Calculations on the scandium hafnium technetium oxide ScHf4Tc3O (space group P4/mmm, no. 123) with r2SCAN yield a G of 79 GPa and a modulus of elasticity in tension of 205 GPa.
With r2SCAN+rVV10, we obtain for the calcium ytterbium cadmium antimonide CaYbCdSb2 (space group Cmc21, no. 36) a K0 of 38 GPa.
Calculations on the calcium tin oxide Ca2Sn3O8 (space group R-3m, no. 166) with r2SCAN+rVV10 yield a theoretical bandgap of 3.07 eV.
With r2SCAN, we obtain for zinc tin diphosphide (space group P-4m2, no. 115) (temperature: 300, grain: 20) a r2SCAN Boltzmann-transport lattice thermal conductivity κl along the best-conducting direction at 300 K of 49.93 W m⁻¹ K⁻¹, a κL (avg., isotopically pure, 300 K, r2SCAN-BTE) of 57.03 W m⁻¹ K⁻¹, a four-phonon scattering fraction for heat-carrying modes at 300 K from the Boltzmann transport equation with r2SCAN of 16.3 %, a phonon mean free path at 50% cumulative lattice thermal conductivity at 300 K (BTE, r2SCAN) of 477.3 nm, an aa component of the lattice thermal conductivity tensor at 300 K (BTE with r2SCAN force constants) of 49.93 W m⁻¹ K⁻¹ and a lattice thermal conductivity along the b axis at 300 K (BTE, r2SCAN) of 49.93 W m⁻¹ K⁻¹. Experimentally, ZnSnP2 (I-42d) has a thermal conductivity of 4.2 W/(m K) (polycrystal, 300 K, flash thermal diffusivity).
With r2SCAN+U, we obtain for the iron aluminum vanadium oxide FeAl2V3O12 (space group C2/m, no. 12) a theoretical bandgap of 2.07 eV.
Calculations on Hf4TeO11 (space group P-1) (temperature: 300) with Boltzmann equation in PET-MAD, on a structure that the potential relaxed and DFT didn't yield a mean LTC at 300 K (phonon Boltzmann equation, machine-learned force field) of 4.49 W m⁻¹ K⁻¹, a lattice thermal conductivity along the most conductive direction at 300 K from the Boltzmann transport equation with a machine-learned potential of 7.33 W m⁻¹ K⁻¹, a smallest eigenvalue of κ_lat (ML potential, phonon BTE, T = 300 K) of 2.78 W m⁻¹ K⁻¹, an anisotropy factor κ_lat(max)/κ_lat(min) at T = 300 K from the BTE with MLIP force constants of 2.64, an average isotopically pure lattice thermal conductivity at 300 K (BTE, machine-learning potential) of 4.50 W m⁻¹ K⁻¹ and an average phonon linewidth as a percentage of frequency at 300 K from a BTE calculation with a machine learning potential (MLP) of 2.28 %.
With r2SCAN, we obtain for the sodium thallium bismuth fluoride NaTl2BiF6 (space group C2/c, no. 15) a ρ of 7.10 g/cm^3, a decomposition energy ΔEd (compound minus competing phases) of 19 meV atom⁻¹ and a crystal binding energy relative to isolated atoms of 3.67 eV per atom.
Calculations on the magnesium vanadium oxide MgVO3 (space group Cmcm, no. 63) with r2SCAN+U yield a G of 37 GPa and a modulus of elasticity in tension of 100 GPa.
With r2SCAN+rVV10, we obtain for PoTe2 (space group P-3m1, no. 164) (remark: with spin-orbit coupling) a decomposition energy ΔEd (compound minus competing phases) of 59 meV atom⁻¹.
Calculations on the (001) surface of CdSbP (space group P41212) with r2SCAN yield a surface energy per unit area of 0.42 J/m2.
With the bands' velocities (r2SCAN, with PBEsol's spin-orbit correction), we obtain for Hf3C2N (space group P-3m1, no. 164) (spin-orbit: if heavy) a ħω_p (r2SCAN, incl. any SOC correction) of 5.45 eV.
Calculations on InMg2SbSe2 (space group Imm2, no. 44) with r2SCAN yield a K0 of 45 GPa.
With HSE06, we obtain for the beryllium tungsten nitride Be3WN4 (space group P-43m, no. 215) a theoretical minimum vertical gap between the valence and conduction bands of 4.46 eV and a theoretical band gap including spin-orbit coupling of 4.29 eV.
Calculations on the titanium tungsten carbide TiWC2 (space group P63/mmc, no. 194) (spin-orbit: if heavy) with the bands' velocities (r2SCAN, with PBEsol's spin-orbit correction) yield a ħω_p (r2SCAN, incl. any SOC correction) of 1.95 eV.
Calculations on HgMo3S6 (space group P6322) (temperature: 900, bands: hse06, carriers: holes, doping: 19) with AMSET without the carriers' screening of phonons (r2SCAN's bands fitted to HSE06's, with spin-orbit coupling) yield an inverse hole lifetime due to polar phonons in the impurity-free crystal at 900 K of 9.5 per ps and a p-type Seebeck coefficient S (10¹⁹ cm⁻³, 900 K, AMSET) of 393 μV/K.
With r2SCAN, we obtain for a (0 1 5) slab of Nb-W compound Nb3W (space group Immm, no. 71) a WF of 3.90 eV.
Calculations on ordered Hf0.5Ti0.5O2 (space group I41/amd, no. 141) with r2SCAN+U yield a K0 of 212 GPa. Experimentally, Hf0.5Ti0.5O2 (columbite-type (alpha-PbO2), disordered cations, Pbcn) has a bulk modulus of 147 GPa (ceramic, 300 K, high-pressure x-ray diffraction).
With r2SCAN+rVV10, we obtain for Zn4BiSb7O16 (space group P1, no. 1) a ΔHf of -1.44 eV per atom.
Calculations on the calcium cadmium oxide CaCd3O4 (space group Pm-3m, no. 221) with r2SCAN+rVV10 yield a magnetization M of 0.00 Bohr magnetons per atom.
With r2SCAN, we obtain for the Ca-In-Pb compound Ca2InPb (space group Fm-3m, no. 225) a magnetization M of 0.00 Bohr magnetons per atom.
With r2SCAN, we obtain for ZnGaGeN3 (space group C222) a ΔHf of -0.41 eV per atom.
With r2SCAN, we obtain for AlSc2C MAX phase a volume of 17.6 A^3/atom.
Calculations on lutetium nickelate (space group Pnma, no. 62) with r2SCAN yield a ρ of 9.18 g/cm^3, a decomposition energy ΔEd (compound minus competing phases) of -23 meV atom⁻¹, a crystal binding energy relative to isolated atoms of 6.00 eV per atom and a DOS(EF) of 0.13 per eV per atom.
With r2SCAN, we obtain for the (10-1) surface of CaNi3O5 (space group P21/m) a surface energy per unit area of 1.06 J/m2.